{"formula": "HgGaCl4", "sg": "P-1", "case": "at 4 GPa", "xc": "HSE06+D3", "computed electronic band gap [eV]": 3.8}
{"formula": "BeCdSnGeP4", "sg": "I-4", "xc": "HSE06 hybrid DFT", "computed electronic band gap [eV]": 1.4}
{"formula": "La2Se2HF", "sg": "P-6m2", "xc": "r2SCAN meta-GGA", "computed electronic band gap [eV]": 2.2}
{"formula": "Hf3PdO", "sg": "Cmcm", "xc": "HISS", "computed electronic band gap [eV]": 0.0}
{"formula": "InWN3", "sg": "Pmc21", "case": "+1% biaxial strain in the (001) plane", "xc": "r2SCANh", "computed electronic band gap [eV]": 1.8}
{"formula": "YGaSnSi", "sg": "P4/mmm", "case": "+2% biaxial strain in the (110) plane", "xc": "r2SCAN+D3(BJ)-ATM", "computed electronic band gap [eV]": 0.0}
{"formula": "ZnGa2SnO6", "sg": "R3", "case": "+3% uniaxial strain along [11-20], other dimensions held", "xc": "LMBJ", "computed electronic band gap [eV]": 3.7}
{"formula": "Zr4P3O", "sg": "Cmmm", "case": "+2.4% shear strain between [001] and [010]", "xc": "MS-PBEl", "computed electronic band gap [eV]": 0.0}
{"formula": "VSn2PtSe8", "sg": "P3m1", "case": "-0.8% uniaxial strain along [0001]", "xc": "HSEsol", "computed electronic band gap [eV]": 0.0}
{"formula": "corundum-type In2O3", "case": "+2.25% shear strain between [1-100] and [11-20]", "xc": "HLE16", "computed electronic band gap [eV]": 2.2, "experimental value": "unstrained In2O3 (corundum (α), R-3c): optical gap = 3.7 eV"}
{"formula": "RbLiCuAs", "sg": "P21/m", "xc": "HSE06 hybrid DFT", "computed electronic band gap [eV]": 1.3}
{"formula": "MgHf2Ni9", "sg": "P4/mmm", "case": "+1.6% biaxial strain in the (001) plane", "xc": "BEEF-vdW", "computed electronic band gap [eV]": 0.0}
{"formula": "ZnBi2O6", "sg": "Pnnm", "case": "on the lattice of NiBi2O6", "xc": "DFT (PBEsol)", "computed electronic band gap [eV]": 0.3, "experimental value": "unstrained ZnBi2O6 (P42/mnm): optical gap = 1.7 eV (diffuse reflectance)"}
{"formula": "delafossite InAgO2", "sg": "R-3m", "case": "+2.25% shear strain between [1-100] and [11-20]", "xc": "SCAN+rVV10", "computed electronic band gap [eV]": 0.6, "experimental value": "unstrained InAgO2 (3-layer polytype, R-3m): band gap = 2.05 eV (powder, diffuse reflectance)"}
{"formula": "ordered W0.25Mo0.75Se2", "sg": "P-6m2", "xc": "HSE06+D3", "computed electronic band gap [eV]": 1.4}
{"formula": "Ca2Cu2Zn", "sg": "Immm", "case": "on the lattice of Ca2Ru2Zn", "xc": "HSE06 hybrid DFT", "computed electronic band gap [eV]": 0.0}
{"formula": "PbSiN2", "sg": "I-42d", "xc": "DFT (PBEsol)", "computed electronic band gap [eV]": 0.3}
{"formula": "C5H6N2O5", "sg": "P-1", "xc": "evGW0@r2SCAN", "computed electronic band gap [eV]": 5.5}
{"formula": "Ba7Y3O2", "sg": "Cmmm", "case": "on the lattice of Ba7In3O2", "xc": "HSE06 hybrid DFT", "computed electronic band gap [eV]": 0.0}
{"formula": "Zr3CrSe6", "sg": "R-3", "xc": "r2SCAN meta-GGA", "computed electronic band gap [eV]": 0.0}
{"formula": "Mo3Sn", "sg": "Pm-3n", "case": "on the lattice of Cr3Sn", "xc": "optB86b-vdW", "computed electronic band gap [eV]": 0.0}
{"formula": "TlAlO2", "sg": "Ima2", "xc": "HSE06 hybrid DFT", "computed electronic band gap [eV]": 3.7}
{"formula": "Nb9S8", "sg": "P1", "xc": "DFT-LDA", "computed electronic band gap [eV]": 0.0}
{"formula": "Mg4SiGeO8", "sg": "F-43m", "case": "-0.75% biaxial strain in the (001) plane", "xc": "HSE12s", "computed electronic band gap [eV]": 6.5}